compound, symmetry, functional, atomic volume [Å3/atom], experiment
cubic SrTiO₃, -, r2SCAN+rVV10, 12, volume = 11.85 Å³/atom (diffraction)
LaV₂Al₂₀, Fd3̄m, revPBE+D3, 16, volume = 16.99 Å³/atom (diffraction)
C15 LaPt₂, -, DFT-r2SCAN, 20, volume = 19.63 Å³/atom (diffraction)
TaPt₃, P2₁/m, vdW-DF-cx, 15, volume = 15.35 Å³/atom (diffraction)
Heusler Co₂MnSi, -, r2SCAN+D3, 11, volume = 11.09 Å³/atom (diffraction)
hexagonal HoMnO₃, P6₃cm, HSE06+D3, 12, volume = 12.43 Å³/atom (diffraction)
type-I clathrate Ba₄Au₃Ge₂₀, -, vdW-DF-cx, 23, volume = 23.32 Å³/atom (diffraction)
monoclinic CuF₂, -, r2SCAN+D3, 11, volume = 11.57 Å³/atom (diffraction)
CdI2-type MgI₂, -, r2SCAN0, 36, "volume = 34.18 Å³/atom (150 K, diffraction)"
CaAl₄O₇, C2/c, revPBE+D3, 13, volume = 12.43 Å³/atom (diffraction)
KY(TeO3)2, Pnma, BEEF-vdW, 19, "volume = 17.39 Å³/atom (298 K, diffraction)"
Nb4AlC3, P63/mmc, revTPSS, 13, -
BaFeSi4O10, P4/ncc, DFT-PBEsol, 14, volume = 14.19 Å³/atom (diffraction)
rock-salt PbSe, Fm-3m, DFT-PBEsol, 28, "volume = 28.67 Å³/atom (298 K, diffraction)"
Mn5Si3-type Ti₅Si₃, -, HSEsol, 15, volume = 15.57 Å³/atom (diffraction)
Sm₄GaSbS₉, Aea2, HSE06+D3, 22, "volume = 22.52 Å³/atom (293 K, diffraction)"
L12 Cu₃Au, -, DFT-PBE, 14, volume = 13.08 Å³/atom (diffraction)
beta-Ti₃Au, -, OFR2, 16, volume = 16.54 Å³/atom (diffraction)
orthorhombic SrPbO₃, Pnma, vdW-DF-cx, 15, volume = 14.54 Å³/atom (diffraction)
Ba₃Dy₂P₄S₁₆, Pbcn, DFT (LDA), 23, "volume = 24.72 Å³/atom (293 K, diffraction)"
HoAu₃, Pmmn, r2SCAN+rVV10, 19, volume = 19.13 Å³/atom (diffraction)
cubic Tl₂O₃, -, BEEF-vdW, 16, volume = 14.62 Å³/atom (diffraction)
perovskite KCuF₃, I4/mcm, optB88-vdW, 13, volume = 13.48 Å³/atom (diffraction)
Sn₄As₃, R3̄m, PBE0, 26, volume = 24.76 Å³/atom (diffraction)